Calculated properties

PBEsol run on TiRuPtAl (space group P4mm) finished: volume = 14.2 Å³ per atom
PBE run on monoclinic HgMnS₂ (space group Cm), -2.4% (001) biaxial strain, out-of-plane dimension fixed finished: mean distance to the nearest neighbour = 2.393 Å, shortest distance from S to its first shell of neighbours = 2.343 Å, longest distance from S to its first shell of neighbours = 2.554 Å
PBEsol run on rhombohedral MgMn₄S₆ (space group R-3), -1.2% isotropic strain within the (0001) plane finished: magnetic moment = 0.03 μB per atom
r2SCAN run on orthorhombic BaSrHfZrO₆ (space group Pmmm), uniaxial [001] strain of +1%, laterally clamped finished: electron effective mass = 0.51 electron masses
PET-OMAD-S (machine-learned potential) run on orthorhombic K₂CuSb (space group Cmcm), +2% isotropic strain within the (001) plane finished: energy relative to the unstrained cell = 2.486 meV/atom, mean in-plane stress, positive in tension = 0.622 GPa
PBE+D3(BJ) run on monoclinic W₂Mo₂S₇Se (space group Pm), ε_[010] = -2%, uniaxial (remark: doubtful) finished: electron effective mass = 0.57 electron masses
RPBE run on MnPdAs (space group P-62m) finished: density of states within about 0.2 eV of the Fermi level = 0.411 states/eV per atom, spin polarisation near the Fermi level = 19.56 %, largest spin moment on one atom = 3.822 μB
PBE run on tetragonal BaMnZn₂ (space group P4/mmm), FM ordering finished: formation energy = 0.15 eV per atom
GFN1-xTB (tight binding) run on TaW3S2Se6 (space group Pm), -0.75% uniaxial strain along [001] finished: density of states within about 0.4 eV of the Fermi level = 0.271 states/eV per atom, energy relative to the unstrained cell = 0.259 meV/atom, uniaxial stress, positive in tension = -0.683 GPa
r2SCAN run on monoclinic ordered In₀.₅Al₀.₅N (space group Cm), -1.2% isotropic strain within the (100) plane finished: longest distance from In to its first shell of neighbours = 2.172 Å, strain normal to the (100) plane = 0.793 %
PBEsol run on rhombohedral GeTe, under 2 GPa pressure finished: calculated smallest direct gap = 0.392 eV
PBE+D3(BJ) run on trigonal ordered In₀.₂₅Ga₀.₇₅N (space group P3m1), ε_[0001] = -1%, uniaxial finished: electron effective mass = 0.12 electron masses
RPBE+U run on monoclinic Na₂NiTiO₄ (space group P2/m), -0.75% isotropic strain within the (100) plane finished: magnetic moment = 0.25 μB per atom
PBE run on tetragonal Pb₃HfSn₂O₉ (space group P4/mmm), under 2.5 GPa pressure finished: change in volume = -1.567 %
LDA run on LiMgAuSn (space group F-43m) finished: density of states within about 0.2 eV of the Fermi level = 0.178 states/eV per atom, mean Fermi velocity = 8.112 10⁵ m/s
r2SCAN run on PbHf2SiO8 (space group Pm), on the lattice of TiHf2SiO8 finished: mean distance to the nearest neighbour = 1.918 Å, mean distance from the Pb site to its 6 nearest neighbours = 2.101 Å
B3LYP run on trigonal TiO₂ (space group P3₁21) finished: calculated smallest direct gap = 5.327 eV; vs experimental value: TiO2 (anatase, I41/amd): smallest direct gap 3.5 eV
vdW-DF-cx run on tetragonal KLaSn₂O₆ (space group P4/mmm) finished: electron effective mass = 0.19 electron masses
PBE+D3(BJ) run on rhombohedral GeCrTe₃ (space group R-3), +1% isotropic strain within the (0001) plane finished: magnetic moment = 0.60 μB per atom; vs experimental value: unstrained GeCrTe3 (layered van der Waals honeycomb, R-3): saturation moment per atom 0.6 μB (single crystal, 2 K, isothermal magnetization)
optB88-vdW run on NaScN2I2 (space group P4/mbm) finished: density of states within about 0.4 eV of the Fermi level = 0.370 states/eV per atom
PBE run on tetragonal Ni₃IrGe₂Si₂ (space group I4mm), ε_[110] = -3%, uniaxial finished: lattice constant a = 4.622 Å, lattice constant c = 9.829 Å, density = 9.024 g/cm³, mean distance to the nearest neighbour = 2.432 Å, shortest distance from Si to its first shell of neighbours = 2.448 Å, longest distance from Si to its first shell of neighbours = 2.467 Å
r2SCAN run on trigonal In₂GaAl₃N₆ (space group P3m1) finished: lowest optical phonon at the zone centre (negative if imaginary) = 59.34 cm⁻¹, mean electronic relative permittivity = 5.385, long-wavelength refractive index (mean over directions) = 2.320
PBEsol run on tetragonal Rb₂MgZnF₆ (space group P4/mmm), -0.75% isotropic strain within the (001) plane finished: strain normal to the (001) plane = 0.600 %
HSE06@PBE run on wurtzite GaAs, ε_[11-20] = -2.25%, uniaxial finished: calculated band gap = 1.31 eV; vs experimental value: unstrained GaAs (phase not stated): band gap 1.4 eV (n+ layer, rounded value)
HSE06@PBE run on trigonal AgAlMo₂O₈ (space group P-3m1), under 1.5 GPa pressure finished: calculated band gap = 4.75 eV
PBEsol run on Y2InGaO6 (space group P-6m2), -2% uniaxial strain along [1-100] finished: volume = 13.1 Å³ per atom
PBE run on tetragonal Ni₃Fe (space group I4/mmm) finished: magnetic moment = 1.15 μB per atom; vs experimental value: Ni3Fe (Cu3Au type, Pm-3m): saturation moment per atom 1.2 μB (ordered, approximate)
PBEsol run on orthorhombic TiSnS₄ (space group Imma), under 2 GPa pressure finished: lattice constant a = 6.776 Å, lattice constant b = 7.192 Å, lattice constant c = 9.979 Å, density = 4.027 g/cm³, mean distance to the nearest neighbour = 2.444 Å, shortest distance from Sn to its first shell of neighbours = 2.527 Å
HSE06@PBE run on orthorhombic Ta₂O₅ (space group Cmmm), +1.6% isotropic strain within the (001) plane finished: calculated smallest direct gap = 4.602 eV; vs experimental value: unstrained Ta2O5 (Amm2): band gap 4.0 eV (powder, diffuse reflectance)
PBE run on CuMnSb (space group I-4m2), +2% biaxial strain in the (100) plane (remark: doubtful: the average over energy may be far from the value at the Fermi level itself, and can even change the other way) finished: density of states within about 0.4 eV of the Fermi level = 0.368 states/eV per atom
PET-MAD-S 1.6 (machine-learned potential) run on orthorhombic ordered NiGe₀.₅Si₀.₅ (space group Pmc2₁), -1% isotropic strain within the (010) plane finished: volume = 12.5 Å³ per atom
rigid-ion Morse (force field) run on trigonal Mg₄GeSiO₈ (space group P3m1) finished: lowest optical phonon at the zone centre (negative if imaginary) = 86.59 cm⁻¹